Simulation summary

[rVV10] C10H24Cu2N4O8 (space group P-1), under 8 GPa (remark: not the ground state; doubtful: two programs disagree under rVV10): electron effective mass = 2.84 m_e
[MACE-MPA-0 (machine-learned potential)] MgPtSi (space group Pnma): volume = 16.2 Å³/atom
[HSE06] SnCdAg2STe3 (space group P1): density = 5.664 g/cm³, mean distance to the nearest neighbour = 2.617 Å
[r2SCAN] Ta3O8 (space group Pmma), under uniaxial strain of -1.5% in the [010] direction: lattice constant a = 16.88 Å, lattice constant b = 3.825 Å, lattice constant c = 9.057 Å, density = 7.618 g/cm³, mean distance to the nearest neighbour = 1.943 Å, shortest distance from O to its first shell of neighbours = 1.901 Å [expt.: Ta3O8 (Pmma): a = 16.702, b = 3.84, c = 8.929 Å (diffraction, on the paper's own axes)]
[PBEsol] Fe2UP2 (space group P4/nmm), +1% (001) biaxial strain (remark: without LO-TO splitting): highest zone-center phonon = 464 cm-1
[r2SCAN+D3(BJ)] As2S2Se (space group R3m): formation energy = -0.12 eV/atom
[HSE06] Li3Ru2Y (space group P6/mmm): density of states within about 0.2 eV of the Fermi level = 0.395 states/eV per atom, spin polarisation near the Fermi level = -4.51 %, largest spin moment on one atom = 0.872 μB
[HSE06] Li2TlGaSe4 (space group C2): calculated band gap = 2.23 eV
[PBEsol] Ag3Co4 (space group I4/mmm): density = 10.07 g/cm³, mean distance to the nearest neighbour = 2.490 Å, lattice constant a = 2.705 Å, lattice constant c = 25.20 Å, mean distance from the Ag site to its 12 nearest neighbours = 2.757 Å
[rev-vdW-DF2] SnGeTe3 (space group P2_1/c): volume = 33.2 Å³/atom
[rev-vdW-DF2] MoTa2S4Te2 (space group P3m1): calculated band gap = 0.00 eV
[PBEsol] Fe5Hf (space group F-43m), +2% (001) biaxial strain: density of states within about 0.2 eV of the Fermi level = 0.837 states/eV per atom, spin polarisation near the Fermi level = -20.77 %, largest spin moment on one atom = 2.801 μB, magnetocrystalline anisotropy (positive for an easy axis) = -0.030 meV/atom, magnetocrystalline anisotropy per volume (positive for an easy axis) = -0.378 MJ/m³, orbital moment of the most magnetic element = 0.051 μB
[r2SCAN] Rh7Au (space group Fm-3m), under uniaxial strain of +2.4% in the [110] direction: density = 13.31 g/cm³, mean distance to the nearest neighbour = 2.709 Å, shortest distance from Rh to its first shell of neighbours = 2.709 Å, longest distance from Rh to its first shell of neighbours = 2.781 Å, mean transverse strain = -0.693 %
[vdW-DF-cx] Hf4Fe3Co (space group P4/mmm): calculated band gap = 0.00 eV
[B1WC] PbTlBr3 (space group Pnma): calculated smallest direct gap = 3.575 eV
[M06-HF] C18H10F3NO6S4 (space group P-1), under 2 GPa: calculated band gap = 6.69 eV
[r2SCAN] Sc3ZrN4 (space group Pm-3m): formation energy = -2.21 eV/atom
[PBEsol] NbVN (space group P4/nmm): calculated band gap = 0.00 eV
[LDA] Ge6SnTe8 (space group R-3) (remark: doubtful: it includes the strain energy of another functional's geometry): formation energy = 0.01 eV/atom
[r2SCAN] CoPTe (space group P2_13): electron effective mass = 2.61 m_e
[r2SCAN] CoCeGeH (space group P4/nmm), -1.6% (110) biaxial strain: energy relative to the unstrained cell = 5.655 meV/atom, mean in-plane stress, positive in tension = -3.606 GPa
[r2SCAN] ordered Hf0.5Zr0.5SiC2 (space group P3m1): density = 5.873 g/cm³, mean distance to the nearest neighbour = 1.977 Å, lattice constant a = 3.327 Å, lattice constant c = 11.03 Å, mean distance from the Zr site to its 4 nearest neighbours = 2.136 Å
[rev-vdW-DF2] KH2I (space group P2_1/m): lowest optical phonon at the zone centre (negative if imaginary) = -78.93 cm⁻¹
[WC] CoRuVSi3 (space group Pmm2) (remark: doubtful: it includes the strain energy of another functional's geometry): formation energy = -0.40 eV/atom
[LDA] Pd7Mn3 (space group C2/m), spin-polarized, FM: density of states within about 0.4 eV of the Fermi level = 0.877 states/eV per atom, spin polarisation near the Fermi level = 25.53 %, largest spin moment on one atom = 3.974 μB
[AM05] AlAsSSe3 (space group P1), +1.6% strain along the [010] axis, no transverse cell relaxation: calculated smallest direct gap = 1.184 eV
[HSEsol] MoV2Ge2 (space group P4/mbm): volume = 13.8 Å³/atom
[vdW-DF2] chalcopyrite-type CuPN2: volume = 10.3 Å³/atom
[PBEsol] Sn2Ni3Cu3 (space group Pm), +2.4% (010) biaxial strain: volume = 13.4 Å³/atom
[AM05] Li4BaSb2 (space group R-3m): electron effective mass = 0.37 m_e
[r2SCAN] InCu4Pt (space group P-6m2): density of states within about 0.2 eV of the Fermi level = 0.349 states/eV per atom
[GAM] PbInZn4Si2As8 (space group Amm2), under uniaxial strain of +1% in the [010] direction: calculated band gap = 0.00 eV